Calculations on CrI2·2H2O (C2/m, #12) with r²SCAN+U+rVV10 yield a calculated E_g^dir of 1.32 eV and a calculated SOC-corrected band gap of 1.16 eV.

With r²SCAN+rVV10, we obtain for YBr (R-3m) an n-type DOS effective mass of 6.8 mₑ, an effective DOS N_c (T = 300 K) of 4.5e+20 per cm³, an energy separation to the next conduction band of the same spin of 0.58 eV, a m_h* of 1.9 mₑ, a valence band DOS mass of 2.3 mₑ and an effective density of states in the valence band at 300 K of 9e+19 per cm³.

With r2SCAN meta-GGA, we obtain for MgIn2N2 (R-3m, #166) an average QTAIM atomic volume of Mg of 5.1 Å3, an average QTAIM atomic volume of In of 18.4 Å3 and an average QTAIM atomic volume of N of 15.4 Å3.

Calculations on TiBr3 (P-1, #2) with r²SCAN+U+rVV10 yield a hole mass 7° off [1−11] of 5.7 mₑ, a hole effective mass at 19° from the a* axis of 10 mₑ and a hole mass 18° off [011] of 25 mₑ.

Calculations on WSb2O6 (P-1, #2) with r2SCAN meta-GGA yield a mean atomic volume of 14.3 Å³/atom. Experimentally, it has a volume of 14.04 Å³/atom (295 K, diffraction).

Calculations on PrPd2Si2 (I4/mmm) with r2SCAN meta-GGA yield a N_5d(E_F) of Pr in states/(eV·Pr atom) of 0.61, a N_4d(E_F) of Pd in states/(eV·Pd atom) of 0.31 and a N_3p(E_F) of Si in states/(eV·Si atom) of 0.33.

Calculations on okayamalite (Ca2SiB2O7) with r2SCAN meta-GGA yield a bulk-to-shear modulus ratio of 1.65, a v_l of 9.21 km s⁻¹, a transverse elastic wave velocity v_t of 5.33 km s⁻¹, an average sound speed v_avg of 5.92 km s⁻¹, a θ_Debye of 815 K and an amorphous limit of the lattice thermal conductivity of 2.4 W/m·K.

Calculations on Ba2Co9O14 (R-3, #148) with r²SCAN+U yield a bulk elastic modulus of 157 GPa.

Calculations on C6H4PbS2 (P21/c, #14) with r²SCAN+rVV10 yield an electron effective mass m_e* along the b direction of 0.38 mₑ, an electron mass in a direction 5° away from the perpendicular to the b–c plane of 0.53 mₑ and an electron effective mass in a direction tilted 5 degrees from the c axis of 6.9 mₑ.

With r2SCAN meta-GGA, we obtain for Ca2YInO (P4/mmm) a principal EFG component V_zz at the In site of -0.76 ×10²¹ V/m², a quadrupole asymmetry parameter for indium of 0.00, an abs(C_Q) for In of 14.2 MHz, an In NQR frequency ν_NQR (highest line) of 2.36 MHz, a principal EFG component V_zz at the O site of 1.28 ×10²¹ V/m² and a quadrupole asymmetry parameter for oxygen of 0.00.

With r2SCAN meta-GGA, we obtain for Sc2SiSe (R-3m, #166) an unscreened plasma energy of the conduction electrons of 2.65 eV, a lowest principal unscreened plasma frequency of 2.34 eV, a first (lowest) plasmon energy of 17.34 eV, a solar absorptance α_s (opaque) of 55 %, a visible light transmittance of a 10 nm film of 37 % and an energy width ΔE of the hyperbolic window of 0.00 eV.

With r2SCAN meta-GGA, we obtain for BiInWO6 (P-31c, #163) an abs(C_Q) for In of 95.2 MHz, an In NQR frequency ν_NQR (highest line) of 15.9 MHz, a principal EFG component V_zz at the W site of 6.46 ×10²¹ V/m², a quadrupole asymmetry parameter for tungsten of 0.00, a principal EFG component V_zz at the O site of -3.59 ×10²¹ V/m² and a quadrupole asymmetry parameter for oxygen of 0.68.

With r2SCAN meta-GGA, we obtain for Cs2RuTe3O12 (R-3m, #166) a site-averaged Ru spin moment (incl. induced contributions) of 2 Bohr magnetons.

With r²SCAN+rVV10, we obtain for Bi2Sn3Te6 (R-3m, #166) a pressure derivative of the band gap of -74.3 meV/GPa, a calculated band-gap deformation potential dE_g/d ln V of 2.61 eV, a calculated dE_g^dir/d ln V of 2.61 eV and a B of 35.2 GPa.

With r2SCAN meta-GGA, we obtain for ScRhGaAl4 (P4/mmm, #123) a L* value of 77, a colour parameter a* of 0.00, a colour coordinate b* of 2 and a C*_ab of 2.

With r²SCAN+rVV10, we obtain for GeAsP (C2, #5) a hole mass 18° off [10−1] of 0.71 mₑ, an effective hole mass parallel to b of 0.93 mₑ and a hole mass 31° off [101] of 1.3 mₑ.

Calculations on CuHPO4 (R-3) with r²SCAN shifted to the HSE06 gap yield a RI (long-wavelength limit) of 1.61, an optical permittivity ε_opt of 2.61, an index of refraction at 589 nm of 1.64, an optical birefringence (λ → ∞) of 0.025, a double refraction for 589 nm light of 0.029 and an Abbe number (ν_d) of 37.

Calculations on Na2MnCl4 (Cmmm) with r²SCAN+U+rVV10 yield a CBM effective mass of 2.40 mₑ.

With r2SCAN meta-GGA, we obtain for Ba2Zn7Ga (P-4m2) an abs(C_Q) for Ga of 14.6 MHz and a Ga NQR frequency ν_NQR (highest line) of 7.28 MHz.

With r2SCAN meta-GGA, we obtain for La4PdIn3 (P4/mmm, #123) a mean Bader effective charge Q_B of La of 1.22 e, a mean Bader effective charge Q_B of Pd of -1.47 e and a mean Bader effective charge Q_B of In of -1.14 e.

Calculations on AgSbO3 (Fd-3m, #227) with HSE06 hybrid DFT yield a calculated energy band gap of 2.11 eV. As measured, it has a band gap of 2.3 eV (powder, spectroscopic ellipsometry).

With r2SCAN meta-GGA, we obtain for CuAgGa (P4/nmm, #129) a real dielectric function ε_1(633 nm) of -13 and an ε″(633 nm) of 18.

Calculations on Zr5Zn4In (P4/mmm, #123) with r2SCAN meta-GGA yield a real dielectric function ε_1(633 nm) of 5.6 and an ε″(633 nm) of 25.

With r²SCAN+rVV10 shifted to the HSE06 gap, we obtain for K2S (P63/mmc, #194) a RI (long-wavelength limit) of 1.88, an optical permittivity ε_opt of 3.53, an index of refraction at 589 nm of 1.95, an optical birefringence (λ → ∞) of 0.030, a double refraction for 589 nm light of 0.032 and an Abbe number (ν_d) of 17.